Mo substituting for Ti in TiNbRu2 (Fm-3m) (12.5% Mo) was studied in GGA-PBE, where its net spin moment of the cell equals 0.562 μB and its largest spin moment on one atom equals 0.152 μB.
Within vdW-DF-cx, ZrGeSi4N8 (P1) (remark: doubtful) is found to have a hole mass (harmonic mean over directions) of 1.512 m_e.
A neutral Ba interstitial in BaPbHf2O6 (Pmm2) (30-atom cell) was studied in GGA-PBEsol, where its computed widest gap near the Fermi level equals 1.052 eV and its computed gap between filled and empty levels equals 0.192 eV.
Within GGA-PBE, S substituting for C in Nb2C (P-3m1) (16.7% S) is found to have a density of states within about 0.4 eV of the Fermi level of 0.482 states/eV per atom.
Ru5Pt3 (P-6m2) was studied in r2SCAN meta-GGA, where its lattice constant a equals 2.726 Å and its lattice constant c equals 17.74 Å.
Experimentally, bulk In2Ge2O7 (C2/m) has a band gap of 4.43 eV. The (110) face of thortveitite-type In2Ge2O7 (10.5 Å film) was studied in GGA-PBEsol, where its computed band gap equals 1.63 eV.
A neutral missing tellurium atom (v_{Te}) (site 5 of 6) in a sheet of Bi2InSbTe6 (20-atom cell) was studied in HSE06 hybrid DFT (remark: doubtful), where its ionization energy equals 4.84 eV.
When undoped Rb2Te (phase not stated) is measured, the band gap is 3.3 eV. A neutral Te vacancy in antifluorite Rb2Te (Fm-3m) (24-atom cell) was studied in r2SCAN+rVV10, where its computed widest gap near the Fermi level equals 1.625 eV and its computed gap between filled and empty levels equals 0.616 eV.
Within HSE06 hybrid DFT, a neutral carbon interstitial defect (C_{i}) in KCuH3 (I4/mcm) (30-atom cell) is found to have a computed gap between filled and empty levels of 0.723 eV.
Measurements on HfNBr (Pmmn) find a volume of 21.12 Å³/atom (diffraction). Within DFT-LDA, beta-HfNBr is found to have a volume of 17.6 Å³ per atom.
Within GGA-PBE, the (010) face of Ta2W3 (Fmmm) (4.6 Å film) (remark: doubtful: it includes the strain energy of another functional's geometry) is found to have a surface energy of 2.86 J/m².
Within GGA-PBEsol, the (11-20) face of ordered Ga0.8Al0.2P0.4As0.6 (R3m) (5.9 Å film) is found to have an electron affinity of 5.00 eV.
AgCd (Pm-3m) was studied in r2SCAN meta-GGA, where its density of states within about 0.4 eV of the Fermi level equals 0.271 states/eV per atom.
Within DFT-LDA, a neutral arsenic-on-gallium antisite defect (As_{Ga}) (site 1 of 3) in In3Ga3P5As (P3m1) (36-atom cell, from the pure elements) (remark: doubtful: it includes the strain energy of another functional's geometry) is found to have a formation energy of 1.87 eV.
Experimentally, the (110) surface of Au (Fm-3m) has a work function of 5.2 eV (fcc, single crystal, (110) face). Within GGA-PBE, the (110) face of Au (Fm-3m) (10.1 Å film) is found to have a work function of 4.96 eV.
Within PBE+D3, Ge2As2O (Cmc21) is found to have a formation energy of -0.35 eV per atom.
The (110) surface of CoPtAl2 (P4/mmm) (6.4 Å film) was studied in GGA-PBE, where its magnetic moment equals 0.06 μB per atom.
Within r2SCAN+D3(BJ), ordered GaP0.25As0.5Sb0.25 (R3m) is found to have a computed gap between filled and empty levels of 0.019 eV.
Experiment gives Co (Fm-3m) a volume of 11.13 Å³/atom (291 K, diffraction). Co (Fm-3m) was studied in RPBE, where its volume equals 11.2 Å³ per atom.
Within DFT-LDA, Ge3Sn2SiN8 (Pm) is found to have a formation energy of -0.41 eV per atom.
Within PBE+D3(BJ), a two-dimensional structure of WSeS (C2/m) (1 layer) is found to have an ionization energy of 5.31 eV.
Within DFT-LDA, a neutral Mo-on-Re antisite in MoReS4 (Pmma) (24-atom cell, from the pure elements) (remark: doubtful: it includes the strain energy of another functional's geometry) is found to have a formation energy of -1.93 eV.
Within GGA-PBEsol, bismuth substituting for arsenic (Bi_{As}) (site 2 of 3) in ordered GaP0.4As0.6 (R3m) (1 in 12) is found to have a lattice constant a of 3.963 Å, a lattice constant c of 48.49 Å, a mean distance from the doped site to its 4 nearest neighbours of 2.606 Å and a change in volume per atom of 1.778 %.
ordered Sn0.5Ge1.5SiN4 (Pm) was studied in HSE06 hybrid DFT, where its computed widest gap near the Fermi level equals 3.534 eV and its computed gap between filled and empty levels equals 3.534 eV.